Simulation summary

ordered CdS0.5Se0.5 in Pmn21 by PET-MAD-S 1.6 (machine-learned potential) (remark: without LO-TO splitting) => highest phonon wavenumber at q = 0 (without LO–TO splitting) 274 cm⁻¹
GaAl4P5 in Imm2 by LDA => ρ_calc 2.752 g cm⁻³, mean nearest-neighbour (NN) spacing 2.351 Å, a-axis lattice constant 3.845 Å, b 19.21 Å, lattice parameter c 5.431 Å, average of the 4 shortest interatomic distances from the P site 2.353 Å
Ti4VZr3Si8 in Pmm2 by PBEsol => near-Fermi-level density of states (DOS, window half-width ≈ 0.4 eV) 0.587 states/eV per atom
Cu3Ba3SiGe2 in R32 by PBE+D3 => calculated electronic band gap 0.00 eV
CoNaKF4 in Fmm2 by r²SCAN (remark: doubtful: the cell isn't fully relaxed) => net magnetization 0.00 μB/atom
HfCuLi2NaSe4 in P-42m by rVV10 (remark: doubtful) => hole effective mass (harmonic mean over directions) 1.712 mₑ
Sn4CuAu3 in P-3m1 by r²SCAN => average volume per atom 21.8 Å³ per atom
GeMoCSn in P3m1 by SevenNet-l3i5 (machine-learned potential) => average volume per atom 18.7 Å³ per atom
fct iron platinum by RPBE => net magnetization 1.68 μB/atom [experimental value: net moment 1.7 μB/atom]
Ti2WZrN4 in P-3m1 by PBE => average volume per atom 10.6 Å³ per atom
AlIn5P6 in Cm, -1% uniaxial deformation along [001] by PBEsol => a-axis lattice constant 17.96 Å, b 4.110 Å, lattice parameter c 8.138 Å, ρ_calc 4.468 g cm⁻³, mean nearest-neighbour (NN) spacing 2.477 Å, minimum distance from P to its nearest neighbors 2.373 Å
ordered Sn0.5Si0.5O2 in P2, biaxial ε∥ = +2.4%, (100) plane by PBEsol => hole effective mass (harmonic mean over directions) 4.382 mₑ, strain-induced change in total energy 2.009 meV atom⁻¹, mean in-plane stress σ∥ (positive = tensile) 1.255 GPa
Co3NiSi8 in Cmmm, -2% uniaxial strain along [010] by r²SCAN => near-Fermi-level density of states (DOS, window half-width ≈ 0.4 eV) 0.241 states/eV per atom, strain-induced change in total energy 2.568 meV atom⁻¹, uniaxial stress σ (positive in tension) -3.252 GPa
NiCoSi2 in P4/mmm, biaxial ε∥ = -3.6%, (100) plane by GFN1-xTB (tight binding) => min. optical phonon freq. at Γ (imag. as negative) 45.86 cm⁻¹
Ni3Co3Mg2C2 in Pmmm by LDA => near-Fermi-level density of states (DOS, window half-width ≈ 0.2 eV) 0.577 states/eV per atom, total-energy difference E − E(ordered P-4m2) -7.182 meV atom⁻¹
V3O7F in Cmmm by PBE+U => net magnetization 0.00 μB/atom